Computed values

C7H6N2 in P21, at 1.5 GPa / r²SCAN+D3(BJ) / volume 8.5 Å³/atom; vs experiment: C7H6N2 (P21) at ambient pressure: volume 9.55 Å³/atom (110 K, diffraction)
Ta2TiSi2C5 in P3m1, trigonal, at 10 GPa / r²SCAN+rVV10 / density of states within about 0.2 eV of the Fermi level 0.318 states/eV per atom
cesium magnesium calcium arsenide CsMg2Ca2As3 in Pmmm, orthorhombic / revTPSS (remark: doubtful: it includes the strain energy of another functional's geometry) / formation energy -0.82 eV/atom
TlCu7O4 in C2/m / vdW-DF-cx (remark: doubtful: it includes the strain energy of another functional's geometry) / formation energy -0.39 eV/atom
Rb2SCl4Br2 in I4/mmm, tetragonal / PET-OMat-S (machine-learned potential) / bulk modulus 8 GPa
Sn4Pb4SeSTe6 in P-1, triclinic / GGA-PBEsol (remark: doubtful: the gap is so narrow that the bands may be crossed or inverted) / calculated band gap 0.05 eV
ZrNbSe4 in P2/m, +3% uniaxial strain along [001] / rev-vdW-DF2 / density of states within about 0.2 eV of the Fermi level 0.457 states/eV per atom / energy relative to the unstrained cell 6.746 meV/atom / uniaxial stress, positive in tension 3.209 GPa
Pt9AlSn2 intermetallic in P4/mmm, tetragonal / MACE-MPA-0 (machine-learned potential) / elastic constant C44 71.10 GPa / Poisson's ratio (Hill average) 0.372 / longitudinal speed of sound in a polycrystal 4.122 km/s / transverse speed of sound in a polycrystal 1.862 km/s / elastic Debye temperature 247.2 K
TiTa4Fe5 intermetallic in P4/mmm, tetragonal, -1.2% biaxial strain in the (001) plane / PET-OMat-S (machine-learned potential) / volume 13.9 Å³/atom
bismuth vanadium fluoride BiVF6 in R-3, rhombohedral / GGA-PBEsol / density of states within about 0.2 eV of the Fermi level 0.949 states/eV per atom / spin polarisation near the Fermi level 100 % / largest spin moment on one atom 1.708 μB
beryllium mercury sulfide BeHg3S4 in P-43m, cubic / HSE / calculated band gap 1.37 eV
magnesium tin mercury selenide Mg2SnHgSe4 in C2/m, monoclinic / TPSS (remark: doubtful: it includes the strain energy of another functional's geometry) / formation energy -0.79 eV/atom
BiF3 in Cmcm / HSEsol (remark: doubtful: the result may owe much to the strain of another method's geometry) / reflectance at 589 nm 8.597 % / refractive index at 589 nm 1.830 / refractive index at 193 nm 2.511 / extinction coefficient at 193 nm 0.035; vs experiment: BiF3 (phase not stated): refractive index 1.74 (at 589 nm)
Zn2Al2N2SO in Pm, monoclinic / GGA-PBEsol / bulk modulus 125 GPa
cobalt tin silicide CoSn2Si2 in C2/m, monoclinic / GGA-PBEsol / volume 17.9 Å³/atom
C18H16N2O4 in P-1 / HSE06+D3 / calculated band gap 3.52 eV
MgHgZn2Te4 in Amm2, -1% biaxial strain in the (010) plane / CHGNet 0.3.0+D3(BJ) (machine-learned potential) / volume 30.8 Å³/atom
CrMn3Ni2 in Amm2, +0.8% biaxial strain in the (001) plane / GGA-PBEsol / density of states within about 0.2 eV of the Fermi level 1.354 states/eV per atom / energy relative to the unstrained cell 1.940 meV/atom / mean in-plane stress, positive in tension 3.655 GPa
Ta3Ni4 intermetallic in I4/mmm, tetragonal / BEEF-vdW / volume 14.1 Å³/atom
L10 VPt / MN12-SX / density of states within about 0.2 eV of the Fermi level 0.392 states/eV per atom / mean Fermi velocity 7.833 10⁵ m/s
calcium bismuth fluoride CaBiF6 in C2/m, monoclinic / PET-MAD-S 1.6 (machine-learned potential) (remark: doubtful: it includes the strain energy of another functional's geometry) / formation energy -2.88 eV/atom
B10N8AsP in C222, orthorhombic / PET-MAD-S 1.6 (machine-learned potential) / volume 6.9 Å³/atom
Ca2CN2H2 in P-3m1, trigonal / PET-OMat-S (machine-learned potential) / formation energy -0.79 eV/atom
Mg2Cu4SiGeS6Se2 in Cm, monoclinic, at 20 GPa / OFR2 / calculated band gap 0.99 eV
Ti4Ir3 intermetallic in R-3, rhombohedral / HSE / calculated band gap 0.00 eV
magnesium antimonate in P-42_1m, tetragonal / SevenNet-0 (machine-learned potential) / formation energy -1.68 eV/atom; vs experiment: MgSb2O6 (bystromite (tetragonal), P42/mnm): formation enthalpy -1743 kJ/mol (powder, 298.15 K, high-temperature oxide melt solution calorimetry)
CdBH5 in C2/c, -1.5% biaxial strain in the (001) plane, other dimensions held / HSE / calculated smallest direct gap 3.647 eV / hole mass (harmonic mean over directions) 0.974 m_e
Co3Cu7 intermetallic in C2/m, monoclinic / GGA-PBEsol / volume 11.1 Å³/atom
potassium niobium sulfide KNbS3 in Amm2, orthorhombic, -3.6% uniaxial strain along [001] / GGA-PBEsol / mean transverse strain 1.052 %
Ca2SiTe4 in P2_1/m, monoclinic / GGA-PBEsol / hole mass (harmonic mean over directions) 0.325 m_e
Li2MgTiS4 in I-4 / r²SCAN / formation energy -1.54 eV/atom
strontium zinc hydride Sr2ZnH6 in P-3m1, trigonal / r²SCAN / mean electron effective mass 0.37 m_e